First-principles data

r²SCAN+rVV10 gives BaLiMgMoO₁₂P₂Tl (P3̄) a calculated energy gap of 3.24 eV.

HSE06 predicts that CdP2O6N2H6 (P21) has a calculated energy gap of 6.14 eV.

HSE06 with spin-orbit coupling predicts that rock-salt PbSe (Fm-3m) has a calculated energy gap of 0.15 eV. In the lab, PbSe (Fm-3m) shows a band gap of 0.28 eV (300 K).

r2SCAN predicts that As₆CdHfO₂₄Sc₄ (Cm) has a calculated energy gap of 4.33 eV.

HSE06 predicts that gadolinium oxycarbonate (Cmcm) has a calculated energy gap of 5.84 eV.

DD-r²SCANH gives BBeCN₃ (C222₁) a calculated energy gap of 6.30 eV.

r2SCAN predicts that Al₂In₄O₉ (Cmcm) has a calculated energy gap of 2.29 eV.

HSE06 predicts that Sr3As2O (P4/mbm) has a calculated energy gap of 1.24 eV.

HSE06 predicts that Mg₂S₃TeZn₂ (P4̄m2) has a calculated energy gap of 2.39 eV.

HSE06+D3 predicts that CsCuS₄W (I4̄) has a calculated energy gap of 2.66 eV.

HSE06 predicts that low-pressure magnesium boron nitride has a calculated energy gap of 2.59 eV.

HSE06 gives erbium monosilicate (C2/c) (remark: 4f levels left out) a calculated energy gap of 5.93 eV.

HSE06 predicts that AgRbRh₂S₄ (P3̄m1) has a calculated energy gap of 2.01 eV.

r²SCAN+rVV10 predicts that Ca₂LiMg₂S₆Y (C2/m) has a calculated energy gap of 2.72 eV.

r²SCAN+rVV10 predicts that In₅Ni₃Rb₃ (P6̄m2) has a calculated energy gap of 0.00 eV.

r2SCAN predicts that Gd₂₅Rh₅₃ (P6̄m2) has a calculated energy gap of 0.00 eV.

r2SCAN gives Hf2IrN2 (I4/mmm) a calculated energy gap of 0.00 eV.

HSE06 predicts that GdAg8Cd2AuGe4Te8Se8 (C2) has a calculated energy gap of 1.00 eV.

HSE06 predicts that La₃N₁₁Si₆ (P4bm) has a calculated energy gap of 4.35 eV.

r²SCAN+rVV10 gives ordered Ga₀.₅Al₀.₅S (C2/c) a calculated energy gap of 1.89 eV.

r²SCAN+rVV10 predicts that Al₄As₄CdTe (I4̄) has a calculated energy gap of 1.95 eV.

HSE06 gives Mg15RuS16 (Im-3m) a calculated energy gap of 2.93 eV.

HSE06 predicts that Na₂O₈Sr₇ (P3̄m1) has a calculated energy gap of 4.87 eV.

HSE06 predicts that Mg₄N₂O (Fd3̄m) has a calculated energy gap of 1.40 eV.

r2SCAN gives PdTe₈Ti₄ (C2/m) a calculated energy gap of 0.00 eV.

HSE06 gives zinc-blende indium(III) antimonide a calculated energy gap of 0.37 eV. Measurements on it find a band gap of 0.18 eV (sphalerite, at Γ).

HSE06 predicts that Ag₇F₃₂MnO₈TiV₇ (P1) has a calculated energy gap of 2.31 eV.

HSE06 predicts that Ag₂Cl₈Sn₂Sr (Pnn2) has a calculated energy gap of 3.99 eV.

r²SCAN+rVV10 gives CuBF4 (Pbca) a calculated energy gap of 1.94 eV.

HSE06 predicts that GaHgSbTe (R3m) has a calculated energy gap of 0.23 eV.

HSE06 gives chromium tantalate (I4₁md) a calculated energy gap of 4.00 eV. Measurements on CrTaO4 (alloy, P42/mnm) find a band gap of 2.82 eV (UV-vis diffuse reflectance).

r²SCAN+rVV10 predicts that Bi₃KLaSb₂Ti₃ (C2/m) has a calculated energy gap of 0.00 eV.